Simulation summary

| compound | symmetry | case | method | result | observed |
|---|---|---|---|---|---|
| ordered W0.75Mo0.25Se2 | Pmm2 | - | rev-vdW-DF2 | lattice constant a 3.303 Å; b-axis length 13.07 Å; lattice constant c 5.721 Å; volumetric mass density 8.598 g/cm³; mean nearest-neighbour distance 2.544 Å | - |
| ordered Ge0.5Si0.5C | P-6m2 | - | PBE+D3(BJ) | lattice constant a 3.175 Å; lattice constant c 6.835 Å; volumetric mass density 3.471 g/cm³; mean nearest-neighbour distance 1.833 Å; minimum first-shell coordination distance d_min of C 1.833 Å; distance from C to its farthest first-shell neighbor 1.833 Å | - |
| Fe5B2Si | I4/mcm | - | DFT-PBE | lattice constant a 5.529 Å; lattice constant c 10.34 Å; volumetric mass density 6.916 g/cm³; mean nearest-neighbour distance 2.108 Å; minimum first-shell coordination distance d_min of Fe 2.144 Å; distance from Fe to its farthest first-shell neighbor 2.584 Å | a = 5.54, c = 10.32 Å (Cr5B3 type) |
| defect chalcopyrite HgGa2Se4 | I-4 | (001) biaxial strain, ε = +2% | DFT-r2SCAN | lattice constant a 5.928 Å; lattice constant c 10.60 Å; volumetric mass density 5.851 g/cm³; mean nearest-neighbour distance 2.465 Å; minimum first-shell coordination distance d_min of Ga 2.426 Å; distance from Ga to its farthest first-shell neighbor 2.429 Å | unstrained HgGa2Se4 (defect chalcopyrite, I-4): a = 5.715, c = 10.78 Å (298 K), density 6.18 g/cm³ |
| rhombohedral Bi2Se3 | R-3m | - | PBE+D3(BJ) | lattice constant a 4.146 Å; lattice constant c 28.42 Å; volumetric mass density 7.714 g/cm³; mean nearest-neighbour distance 2.906 Å | a = 4.14 Å, density 7.5 g/cm³ (hexagonal, 298 K) |
| Sn2HfGeSi2N8 | Cm | - | DFT-PBEsol | lattice constant a 10.30 Å; b-axis length 6.069 Å; lattice constant c 5.998 Å; volumetric mass density 7.068 g/cm³; mean nearest-neighbour distance 1.905 Å; lattice angle β of the conventional cell 124.6 deg | - |
| LaMn2Si2 | I4/mmm | ε_[110] = +3%, uniaxial | DFT-PBE | lattice constant a 4.070 Å; lattice constant c 10.47 Å; volumetric mass density 5.840 g/cm³; mean nearest-neighbour distance 2.546 Å; minimum first-shell coordination distance d_min of Mn 2.398 Å; distance from Mn to its farthest first-shell neighbor 2.398 Å | unstrained LaMn2Si2 (I4/mmm): a = 4.116, c = 10.615 Å (295 K, powder X-ray diffraction) |
| ordered Sn0.5Ge0.5 | Imm2 | - | DFT-r2SCAN | lattice constant a 4.324 Å; b-axis length 4.334 Å; lattice constant c 18.47 Å; volumetric mass density 5.509 g/cm³; mean nearest-neighbour distance 2.616 Å; minimum first-shell coordination distance d_min of Ge 2.545 Å | - |
| Li2SrTaNbO7 | P4/mmm | - | DFT-PBEsol | lattice constant a 3.947 Å; lattice constant c 18.08 Å; volumetric mass density 5.746 g/cm³; mean nearest-neighbour distance 2.029 Å | - |
| Mg2PrNi9 | R-3m | - | DFT-PBE | lattice constant a 4.893 Å; lattice constant c 23.62 Å | - |
| ordered Ga0.75Al0.25As | Cm | ε_[001] = +1.5%, uniaxial | DFT-PBEsol | lattice constant a 13.26 Å; b-axis length 7.998 Å; lattice constant c 9.727 Å; volumetric mass density 4.806 g/cm³; mean nearest-neighbour distance 2.461 Å; minimum first-shell coordination distance d_min of Ga 2.461 Å | - |
| Ni2NBr | P3m1 | - | DFT-PBE | lattice constant a 3.296 Å; lattice constant c 6.193 Å; volumetric mass density 6.022 g/cm³; mean nearest-neighbour distance 1.987 Å | - |
| Au3In5Sn3Sb | Amm2 | +0.75% biaxial strain in the (001) plane | DFT-PBEsol | lattice constant a 4.674 Å; b-axis length 9.838 Å; lattice constant c 13.40 Å; volumetric mass density 8.852 g/cm³; mean nearest-neighbour distance 2.858 Å; minimum first-shell coordination distance d_min of Sb 3.049 Å | - |
| KYSn2O6 | P4/mmm | - | DFT-PBEsol | lattice constant a 4.011 Å; lattice constant c 8.105 Å; volumetric mass density 5.877 g/cm³; mean nearest-neighbour distance 2.169 Å | - |
| LiVNBr | P-6m2 | at 4 GPa | PBE+D3(BJ) | lattice constant a 2.988 Å; lattice constant c 12.18 Å; volumetric mass density 5.355 g/cm³; mean nearest-neighbour distance 2.176 Å; minimum first-shell coordination distance d_min of V 2.086 Å; distance from V to its farthest first-shell neighbor 2.504 Å | - |
| KYCd2Cl8 | Cm | - | DFT-PBEsol | lattice constant a 19.63 Å; b-axis length 4.888 Å; lattice constant c 6.777 Å; volumetric mass density 3.250 g/cm³; mean nearest-neighbour distance 2.599 Å; lattice angle β of the conventional cell 90.69 deg | - |